Simulation summary

| Compound | Space group | System | Method | Remark | Result | experiment |
|---|---|---|---|---|---|---|
| AlInNSb | Pmm2 | - | HSEsol | - | calculated band gap 0.00 eV | - |
| AuSn2Sb2 | C2/c | - | GGA-PBE | - | volume 27.0 Å³ per atom | - |
| Sn3GeO4 | Cm | at 3 GPa | optB88-vdW | - | calculated band gap 1.38 eV | - |
| SrTiO3 | Amm2 | -1% (010) biaxial strain | GGA-PBE | without LO-TO splitting | highest zone-center phonon 539 cm⁻¹ | unstrained SrTiO3 (cubic perovskite, Pm-3m): highest zone-centre phonon = 546 cm⁻¹ (earlier experimental reports) |
| HfZrTa2Te8 | P2/m | - | PBE+D3(BJ) | - | calculated band gap 0.00 eV | - |
| TaVCo6 | P-6m2 | - | SevenNet-l3i5 (machine-learned potential) | - | lowest optical phonon at the zone centre (negative if imaginary) 86.50 cm⁻¹ | - |
| InCuO | Cmme | - | SevenNet-0 (machine-learned potential) | - | volume 17.6 Å³ per atom | - |
| Nb4AlTe8 | F-43m | +3% (111) biaxial strain | GGA-PBE | - | density of states within about 0.4 eV of the Fermi level 0.540 states/eV per atom | - |